Calculated properties

[r2SCAN] CaGe₂Pd₂ (I4/mmm, no. 139), external pressure of 8 GPa: a-axis lattice constant = 4.162 Å, cell length c = 10.09 Å, density = 7.563 g/cm^3, average nearest-neighbor distance ⟨d_NN⟩ = 2.585 Å, average of the 16 shortest interatomic distances from the Ca site = 3.225 Å; vs measured: CaGe2Pd2 (ThCr2Si2-type tetragonal, I4/mmm) at ambient pressure: a = 4.322, c = 9.967 Å (300 K, powder XRD)
[PBE0@PBE] AlSbO4 (P3221): calculated minimum direct band gap = 5.318 eV
[GFN1-xTB (tight binding)] α-silicon nitride (P31c, no. 159), biaxial ε_∥ = +0.8%, (112̄0) plane: calculated band gap = 5.1 eV; vs measured: unstrained Si3N4 (P31c): optical gap = 5.6 eV (powder, diffuse reflectance edge)
[vdW-DF] Al₁₂Mo₂NbTa (Pmmm, no. 47), uniaxial strain ε = -1.2% along [100]: N(E) within ~0.4 eV of E_F = 0.373 states/eV per atom
[LDA] MgGa2P2 (R-3m), on the lattice of MgGa2As2: N(E) within ~0.2 eV of E_F = 0.092 states/eV per atom
[LDA] C₄HfTa₃ (Pm3̄m, no. 221) (remark: doubtful: it includes the strain energy of another functional's geometry): ΔH_f = -0.8 eV per atom
[PBEsol] Sn5Si3 (P3m1), +1.5% biaxial strain in the (0001) plane: calculated band gap = 0.0 eV
[PBE] MgMn₆Sn₆ (P6/mmm, no. 191): ΔH_f = 0.0 eV per atom